Calculated properties

La₄Si₂AsO₈Cl (space group P2₁/m) by r2SCAN+rVV10 → density 5.53 g/cm³, energy above competing phases 23 meV/atom, cohesive energy 6.68 eV/atom
HgAuMn (space group P4mm) by r2SCAN → energy of formation -0.13 eV/atom
Sc₄GeS₂ (space group Cmcm) by r2SCAN+rVV10 → volume 19.2 Å³/atom
wurtzite-derived beryllium silicon nitride by r2SCANh → theoretical least direct gap 6.72 eV, density 3.26 g/cm³; vs measured: density = 3.24 g/cm³ (298 K, X-ray)
VBiSr₂O₆ (space group Cmc2₁) by HSE06 → theoretical band gap 4.18 eV
AlMn₄B₅ (space group Cmcm) by r2SCAN → net moment 0.00 μB/atom
wolframite-type MgMoO4 (space group P2/c) by r2SCAN → volume 10.9 Å³/atom; vs measured: MgMoO4 (C2/m): volume = 13.23 Å³/atom (293 K, diffraction)
Zn₄Ni₇Te₂ (space group P4mm) by r2SCAN → bulk modulus 125 GPa
NaSr3CdAsS3 (space group R3m), neutral S vacancy by r2SCAN → change of the net moment by a vacancy 0.00 μB
MnCoN₂ (space group I-42d) by r2SCAN → energy of formation -0.24 eV/atom
TaLi₁₄CsSb₄S₂₀ (space group P2₁) by r2SCAN+rVV10 → bulk modulus 28 GPa
SnCoFe (space group P2₁/m) by r2SCAN → volume 16.3 Å³/atom
3C-aluminum nitride by r2SCAN → volume 10.4 Å³/atom; vs measured: AlN (P63mc): volume = 10.43 Å³/atom (diffraction)
W₃VNi₄O₁₆ (space group C2) by r2SCAN → energy of formation -1.94 eV/atom
Cu₃O₄ (space group P-1) by r2SCAN+U+rVV10 → bulk modulus 128 GPa
ordered K₀.₁₂₅Na₀.₈₇₅CO₂ (space group P1) by HSE06 → theoretical band gap 5.03 eV
γ2-Al₈Mn₅(10-11) surface by the study of adsorption in BEEF-vdW (on RPBE's structures) → spread of the adsorption energy of H over BEEF-vdW's ensemble 0.11 eV, spread of the adsorption energy of S over BEEF-vdW's ensemble 0.20 eV, spread of the adsorption energy of H less that of S over BEEF-vdW's ensemble 0.18 eV
diplatinum silicide(213) surface (space group I4/mmm) by r2SCAN → surface energy 1.52 J/m2
Al₁₅AuCu₈Ag₈S₃₂ (space group P-4) by r2SCANh → theoretical band gap 0.00 eV
BeRbP (space group P4/nmm) by r2SCAN+rVV10 → density 3.30 g/cm³, energy above competing phases 135 meV/atom, cohesive energy 3.21 eV/atom
ReFe₂Si (space group I4/mmm) by r2SCAN → largest atomic moment 2.12 μB, magnetisation 0.00 T, size of the spin polarisation at Fermi level 0.00 %, lead of parallel spins over the best other order -70.5 meV per magnetic atom
BiNa₂KTe₃(210) surface (space group P2₁3) by r2SCAN → surface energy 0.29 J/m2
Sc₂₄KTe₂₇ (space group P-62m) by r2SCAN+rVV10 → volume 27.7 Å³/atom
AgCuReCl6 (space group P21) by r2SCAN+rVV10 → bulk modulus 26 GPa
kagome iron monostannide by r2SCAN → energy of formation 0.07 eV/atom
Ti₁₂N(0001) surface (space group P-31m), slab: large by r2SCAN → adsorption energy of Cl by r2SCAN -3.11 eV, adsorption energy of OH by r2SCAN -2.97 eV, adsorption energy of Cl less that of OH by r2SCAN -0.14 eV
ordered NdGa₀.₅Al₀.₅O₃ (space group P2₁/c) by HSE06 (remark: 4f levels left out) → theoretical band gap 6.23 eV
SnAl₂InAu₂ (space group P-4m2) by r2SCAN → bulk modulus 89 GPa
Ba₃V₆O₁₉ (space group P1) by r2SCAN → energy of formation -2.71 eV/atom
LiMg4SbTe3 (space group R3m), (01-12) surface by r2SCAN+rVV10 (remark: may be polar) → surface energy 0.54 J/m2
Tl2AgAlF6 (space group Fm-3m) by HSE06 → theoretical least direct gap 5.02 eV, theoretical band gap with spin-orbit coupling 4.80 eV, density 6.87 g/cm³, energy above competing phases -17 meV/atom
Mo2GeC (space group P63/mmc) by r2SCAN → bulk modulus 227 GPa